Simulation summary

Formula	Space group	Case	Method	Result	observed
intermetallic Nb<sub>2</sub>Co	I4/mcm	-	DFT-r2SCAN	mass per unit volume 8.801 g/cm³; mean nearest-neighbour distance 2.569 Å; a 6.079 Å; unit-cell edge length c 4.999 Å; mean separation ⟨d⟩ between niobium and its 15 closest neighbors 2.976 Å	-
Cr<sub>3</sub>Mo<sub>3</sub>Ge<sub>2</sub> (chromium molybdenum germanide)	R32	superlattice with 1/1 periodicity	DFT-r2SCAN	mass per unit volume 9.083 g/cm³; mean nearest-neighbour distance 2.436 Å; a 6.735 Å; unit-cell edge length c 8.226 Å; mean separation ⟨d⟩ between chromium and its 14 closest neighbors 2.761 Å; mean separation ⟨d⟩ between molybdenum and its 14 closest neighbors 2.768 Å	-
ZrTiCl4Br4	P-1	2 + 2 superlattice	HSE06+D3	mass per unit volume 3.237 g/cm³; mean nearest-neighbour distance 2.407 Å; a 6.424 Å; unit-cell edge length c 12.25 Å; mean separation ⟨d⟩ between zirconium and its 6 closest neighbors 2.539 Å; mean separation ⟨d⟩ between titanium and its 6 closest neighbors 2.419 Å	-
intermetallic Ti2TaMoCu2	P21/m, monoclinic	superlattice period 2 + 2	DFT-r2SCAN	mass per unit volume 9.235 g/cm³; mean nearest-neighbour distance 2.632 Å; a 6.389 Å; unit-cell parameter b 3.168 Å; unit-cell edge length c 8.881 Å; conventional unit cell angle β 91.31 deg	-
intermetallic Sc<sub>4</sub>Os<sub>3</sub>Ru<sub>3</sub>Co<sub>2</sub>	R-3m	superlattice with 1/1 periodicity	DFT-r2SCAN	mass per unit volume 10.33 g/cm³; mean nearest-neighbour distance 2.681 Å; a 5.139 Å; unit-cell edge length c 24.70 Å; mean separation ⟨d⟩ between ruthenium and its 6 closest neighbors 2.555 Å; mean separation ⟨d⟩ between osmium and its 6 closest neighbors 2.562 Å	-
Ta3Ti3WIr5	Cmmm	2 + 2 superlattice	DFT-r2SCAN	mass per unit volume 16.32 g/cm³; mean nearest-neighbour distance 2.675 Å; a 4.252 Å; unit-cell parameter b 12.79 Å; unit-cell edge length c 13.70 Å; mean separation ⟨d⟩ between titanium and its 14 closest neighbors 2.854 Å	-
Os2MnCoSn8	P422	1 + 1 superlattice	DFT-PBEsol	mass per unit volume 10.54 g/cm³; mean nearest-neighbour distance 2.735 Å; a 6.452 Å; unit-cell edge length c 5.465 Å; mean separation ⟨d⟩ between cobalt and its 10 closest neighbors 2.736 Å; mean separation ⟨d⟩ between manganese and its 10 closest neighbors 2.807 Å	-
ZnSiO<sub>3</sub>	R3c	-	DFT-r2SCAN	mass per unit volume 5.598 g/cm³; mean nearest-neighbour distance 1.820 Å; a 4.852 Å; unit-cell edge length c 12.35 Å; mean separation ⟨d⟩ between silicon and its 6 closest neighbors 1.804 Å	ZnSiO3 (ilmenite, R-3): density = 5.253 g/cm³ (X-ray density, powder X-ray diffraction)
Hf<sub>2</sub>TaWSi<sub>2</sub> (hafnium tantalum tungsten silicide)	P2<sub>1</sub>/m	superlattice with 4/4 periodicity	DFT-r2SCAN	mass per unit volume 12.72 g/cm³; mean nearest-neighbour distance 2.607 Å; a 8.296 Å; unit-cell parameter b 3.536 Å; unit-cell edge length c 13.85 Å; conventional unit cell angle β 90.08 deg	-
Sc<sub>2</sub>TaNbN<sub>4</sub> (scandium tantalum niobium nitride)	P3m1	superlattice with 3/3 periodicity	DFT-r2SCAN	mass per unit volume 7.974 g/cm³; mean nearest-neighbour distance 2.192 Å; a 3.052 Å; unit-cell edge length c 32.51 Å; mean separation ⟨d⟩ between niobium and its 6 closest neighbors 2.223 Å; mean separation ⟨d⟩ between tantalum and its 6 closest neighbors 2.218 Å	-
intermetallic HfTiFe<sub>4</sub>Al<sub>2</sub>	P4/mmm	superlattice with 1/1 periodicity	DFT-PBEsol	mass per unit volume 8.341 g/cm³; mean nearest-neighbour distance 2.518 Å; a 4.137 Å; unit-cell edge length c 5.859 Å; mean separation ⟨d⟩ between titanium and its 8 closest neighbors 2.501 Å; mean separation ⟨d⟩ between hafnium and its 8 closest neighbors 2.569 Å	-
Mn6O	P-31m	-	DFT-PBEsol	mass per unit volume 8.357 g/cm³; mean nearest-neighbour distance 1.922 Å; a 4.495 Å; unit-cell edge length c 3.924 Å; average Mn nearest-neighbor distance 1.922 Å	-
B<sub>2</sub>AsP	P-4m2	superlattice with 4/4 periodicity	DFT-HSE06	mass per unit volume 4.225 g/cm³; mean nearest-neighbour distance 2.006 Å; a 3.284 Å; unit-cell edge length c 18.59 Å; mean separation ⟨d⟩ between phosphorus and its 4 closest neighbors 1.983 Å; mean separation ⟨d⟩ between arsenic and its 4 closest neighbors 2.040 Å	-
Cr<sub>4</sub>CoNiB<sub>4</sub> (chromium cobalt nickel boride)	Pmmn	superlattice with 2/2 periodicity	DFT-r2SCAN	mass per unit volume 7.089 g/cm³; mean nearest-neighbour distance 1.965 Å; a 3.019 Å; unit-cell parameter b 6.584 Å; unit-cell edge length c 8.693 Å; mean separation ⟨d⟩ between cobalt and its 4 closest neighbors 1.988 Å	-
Zr4In2AlGa	Cmmm	1 + 1 superlattice	DFT-r2SCAN	mass per unit volume 6.992 g/cm³; mean nearest-neighbour distance 3.064 Å; a 6.161 Å; unit-cell parameter b 8.600 Å; unit-cell edge length c 6.198 Å; mean separation ⟨d⟩ between aluminum and its 12 closest neighbors 3.075 Å	-
intermetallic Nb<sub>2</sub>Ru<sub>4</sub>TiAl	P4/mmm	superlattice with 2/2 periodicity	DFT-r2SCAN	mass per unit volume 9.297 g/cm³; mean nearest-neighbour distance 2.672 Å; a 4.365 Å; unit-cell edge length c 12.47 Å; mean separation ⟨d⟩ between aluminum and its 8 closest neighbors 2.677 Å; mean separation ⟨d⟩ between titanium and its 8 closest neighbors 2.687 Å	-
CeAuGe (cerium gold germanide)	P6<sub>3</sub>mc	-	DFT-PBEsol	mass per unit volume 10.45 g/cm³; mean nearest-neighbour distance 2.740 Å; a 4.399 Å; unit-cell edge length c 7.772 Å; mean separation ⟨d⟩ between gold and its 3 closest neighbors 2.560 Å	a = 4.457, c = 7.852 Å (15 K, neutron powder diffraction)
K<sub>2</sub>TaNbO<sub>6</sub> (potassium tantalum niobium oxide)	R3m	superlattice with 2/2 periodicity	DFT-HSE06	mass per unit volume 5.815 g/cm³; mean nearest-neighbour distance 2.081 Å; a 5.650 Å; unit-cell edge length c 27.77 Å; mean separation ⟨d⟩ between niobium and its 6 closest neighbors 2.002 Å; mean separation ⟨d⟩ between tantalum and its 6 closest neighbors 2.004 Å	-
Ca6Mg2CN	P4/mmm	1 + 1 superlattice	DFT-r2SCAN	mass per unit volume 1.992 g/cm³; mean nearest-neighbour distance 2.730 Å; a 5.091 Å; unit-cell edge length c 10.13 Å; mean separation ⟨d⟩ between nitrogen and its 6 closest neighbors 2.520 Å; mean separation ⟨d⟩ between carbon and its 6 closest neighbors 2.563 Å	-
MgSnSbAs	Cc	-	DFT-HSE06	mass per unit volume 4.567 g/cm³; mean nearest-neighbour distance 2.669 Å; a 8.947 Å; unit-cell parameter b 8.946 Å; unit-cell edge length c 7.571 Å; conventional unit cell angle β 125.4 deg	-
ordered AlAs<sub>0.5</sub>P<sub>0.5</sub>	P-3m1	superlattice with 2/2 periodicity	DFT-r2SCAN	mass per unit volume 3.901 g/cm³; mean nearest-neighbour distance 2.561 Å; a 3.658 Å; unit-cell edge length c 11.74 Å; mean separation ⟨d⟩ between phosphorus and its 6 closest neighbors 2.545 Å; mean separation ⟨d⟩ between arsenic and its 6 closest neighbors 2.600 Å	-
intermetallic LiTaFeSn	F-43m	-	DFT-r2SCAN	mass per unit volume 10.56 g/cm³; mean nearest-neighbour distance 2.645 Å; a 6.108 Å; mean separation ⟨d⟩ between tantalum and its 8 closest neighbors 2.645 Å	-
Li2TiCrSe4	P2/m	-	DFT-r2SCAN	mass per unit volume 4.733 g/cm³; mean nearest-neighbour distance 2.619 Å; a 6.467 Å; unit-cell parameter b 3.711 Å; unit-cell edge length c 6.632 Å; conventional unit cell angle β 108.7 deg	-
intermetallic GdLuTi<sub>4</sub>Ir<sub>4</sub>	P4/nmm	superlattice with 2/2 periodicity	DFT-PBEsol	mass per unit volume 11.49 g/cm³; mean nearest-neighbour distance 2.653 Å; a 4.183 Å; unit-cell edge length c 21.35 Å; mean separation ⟨d⟩ between lutetium and its 16 closest neighbors 3.294 Å; mean separation ⟨d⟩ between gadolinium and its 16 closest neighbors 3.316 Å	-
CoIr<sub>2</sub>PdSi<sub>2</sub>Ge<sub>2</sub>	P1	superlattice with 2/2 periodicity	DFT-r2SCAN	mass per unit volume 10.86 g/cm³; mean nearest-neighbour distance 2.367 Å; a 5.461 Å; unit-cell parameter b 6.188 Å; unit-cell edge length c 6.802 Å; mean separation ⟨d⟩ between germanium and its 6 closest neighbors 2.540 Å	-
RuWO<sub>4</sub> (ruthenium tungsten oxide)	P-42<sub>1</sub>m	superlattice with 2/2 periodicity	DFT-r2SCAN	mass per unit volume 8.859 g/cm³; mean nearest-neighbour distance 1.934 Å; a 4.769 Å; unit-cell edge length c 5.750 Å; mean separation ⟨d⟩ between ruthenium and its 6 closest neighbors 2.025 Å; mean separation ⟨d⟩ between tungsten and its 6 closest neighbors 1.975 Å	-
HfZrNi<sub>2</sub>Au<sub>2</sub>Si<sub>4</sub>	P-4m2	superlattice with 2/2 periodicity	DFT-r2SCAN	mass per unit volume 9.778 g/cm³; mean nearest-neighbour distance 2.449 Å; a 3.832 Å; unit-cell edge length c 20.66 Å; mean separation ⟨d⟩ between zirconium and its 16 closest neighbors 3.084 Å; mean separation ⟨d⟩ between hafnium and its 16 closest neighbors 3.068 Å	-
V4AlInC2	P-3m1	2 + 2 superlattice	DFT-r2SCAN	mass per unit volume 6.105 g/cm³; mean nearest-neighbour distance 2.219 Å; a 2.953 Å; unit-cell edge length c 26.63 Å; mean separation ⟨d⟩ between aluminum and its 12 closest neighbors 2.842 Å; mean separation ⟨d⟩ between indium and its 12 closest neighbors 2.929 Å	-
intermetallic Ti<sub>3</sub>Ag	Pm-3n	-	DFT-r2SCAN	mass per unit volume 6.227 g/cm³; mean nearest-neighbour distance 2.635 Å; a 5.119 Å; mean separation ⟨d⟩ between silver and its 12 closest neighbors 2.861 Å	-
intermetallic Zr<sub>3</sub>CuAuIn	P4/mmm	superlattice with 1/1 periodicity	DFT-r2SCAN	mass per unit volume 9.174 g/cm³; mean nearest-neighbour distance 2.942 Å; a 4.389 Å; unit-cell edge length c 12.20 Å; mean separation ⟨d⟩ between gold and its 12 closest neighbors 2.980 Å; mean separation ⟨d⟩ between copper and its 12 closest neighbors 2.980 Å	-
CrHfCN	Pmma	2 + 2 superlattice	DFT-PBEsol	mass per unit volume 10.29 g/cm³; mean nearest-neighbour distance 2.103 Å; a 4.366 Å; unit-cell parameter b 4.364 Å; unit-cell edge length c 8.693 Å; mean separation ⟨d⟩ between nitrogen and its 6 closest neighbors 2.191 Å	-
Hf2ZrTiC2Si2	P1	2 + 2 superlattice	DFT-r2SCAN	mass per unit volume 8.066 g/cm³; mean nearest-neighbour distance 2.247 Å; a 4.915 Å; unit-cell parameter b 6.594 Å; unit-cell edge length c 7.406 Å; mean separation ⟨d⟩ between titanium and its 2 closest neighbors 2.169 Å	-